{"compound": "CoFe", "space_group": "Cmmm", "system": "(100) surface, 5.6 Å film", "method": "DFT-r2SCAN", "electronic DOS in a window of about ±0.2 eV centered on the Fermi energy [states/eV per atom]": 0.591, "spin polarization near EF [%]": -56.96, "maximum spin magnetic moment on a single atom [μ_B]": 3.134}
{"compound": "monoclinic iron nickel boride (FeNiB2)", "space_group": "P21/m, monoclinic", "method": "DFT (LDA)", "electronic DOS in a window of about ±0.2 eV centered on the Fermi energy [states/eV per atom]": 0.399}
{"compound": "orthorhombic titanium nickel germanide (TiNiGe2)", "space_group": "Pmn21, orthorhombic", "system": "(100) facet, d_slab = 3.9 Å", "method": "DFT-PBEsol", "electronic DOS in a window of about ±0.2 eV centered on the Fermi energy [states/eV per atom]": 0.622}
{"compound": "LaRhSi3", "space_group": "I4mm", "system": "(100) surface, 8.5 Å film", "method": "DFT-PBE", "electronic DOS in a window of about ±0.2 eV centered on the Fermi energy [states/eV per atom]": 0.447}
{"compound": "rhombohedral SnCSi6", "space_group": "R3m, rhombohedral", "system": "(11-20) facet, d_slab = 7.5 Å", "method": "DFT-PBEsol", "electronic DOS in a window of about ±0.2 eV centered on the Fermi energy [states/eV per atom]": 0.204}
{"compound": "CoNiSi4", "space_group": "C2/m", "system": "(001) surface, 12.9 Å film", "method": "DFT-PBEsol", "electronic DOS in a window of about ±0.2 eV centered on the Fermi energy [states/eV per atom]": 0.363}
{"compound": "SnGeSe4", "space_group": "P2/m", "method": "optB88-vdW", "remark": "doubtful", "electronic DOS in a window of about ±0.2 eV centered on the Fermi energy [states/eV per atom]": 0.159}
{"compound": "nisbite (NiSb2)", "system": "(010) facet, d_slab = 9.6 Å", "method": "DFT-r2SCAN", "electronic DOS in a window of about ±0.2 eV centered on the Fermi energy [states/eV per atom]": 0.519}
{"compound": "tetragonal intermetallic RuCuAl2", "space_group": "P4/mmm, tetragonal", "system": "(110) facet, d_slab = 8.7 Å", "method": "DFT-PBEsol", "electronic DOS in a window of about ±0.2 eV centered on the Fermi energy [states/eV per atom]": 0.443}
{"compound": "Co", "space_group": "Fm-3m", "method": "RPBE", "electronic DOS in a window of about ±0.2 eV centered on the Fermi energy [states/eV per atom]": 1.192, "average vF [10⁵ m/s]": 3.693, "spin polarization near EF [%]": -73.95, "maximum spin magnetic moment on a single atom [μ_B]": 1.780, "experiment": "Co (cubic close-packed (fcc), nanocrystalline, Fm-3m): ordered moment = 1.8 μB (film, 21.6 nm, for Co, 300 K, SQUID magnetometry)"}
{"compound": "hexagonal tungsten chromium phosphide (WCr2P3)", "space_group": "P-6m2, hexagonal", "system": "(11-20) facet, d_slab = 4.7 Å", "method": "DFT-PBE", "remark": "doubtful", "electronic DOS in a window of about ±0.2 eV centered on the Fermi energy [states/eV per atom]": 0.552}
{"compound": "rock-salt HfN", "space_group": "Fm-3m, cubic", "system": "(001) facet, d_slab = 13.6 Å", "method": "DFT-PBE", "electronic DOS in a window of about ±0.2 eV centered on the Fermi energy [states/eV per atom]": 0.273}
{"compound": "D019 WCo3", "space_group": "P63/mmc", "method": "DFT-PBE", "electronic DOS in a window of about ±0.2 eV centered on the Fermi energy [states/eV per atom]": 0.652, "spin polarization near EF [%]": -16.94, "maximum spin magnetic moment on a single atom [μ_B]": 0.392}
{"compound": "orthorhombic NiGe", "space_group": "Pnma, orthorhombic", "system": "(001) facet, d_slab = 5.7 Å", "method": "DFT-PBEsol", "electronic DOS in a window of about ±0.2 eV centered on the Fermi energy [states/eV per atom]": 0.554}
{"compound": "monoclinic ordered NiGe0.5Si0.5", "space_group": "P21, monoclinic", "system": "(100) facet, d_slab = 4.5 Å", "method": "DFT-r2SCAN", "electronic DOS in a window of about ±0.2 eV centered on the Fermi energy [states/eV per atom]": 0.382}
{"compound": "Si3C", "system": "(11-20) film, about 8 Å thick, with Sn for the outermost Si", "method": "DFT-r2SCAN", "electronic DOS in a window of about ±0.2 eV centered on the Fermi energy [states/eV per atom]": 0.285}